* Fe3Ga (Immm), +1% uniaxial strain along [010]: LDA (VWN) average DOS within approximately ±0.2 eV of the Fermi level 0.815 states/eV per atom, average electron speed at the Fermi level 2.845 10⁵ m/s, spin polarization near the Fermi level -26.70 %, maximum local spin moment 2.276 Bohr magnetons [measured: unstrained Fe3Ga (Fm-3m): ordered moment 1.7 μB (for Fe)]
* Cu3NCl2I (#6): hybrid DFT (HSE06) net magnetic moment μ 0.2 μB per atom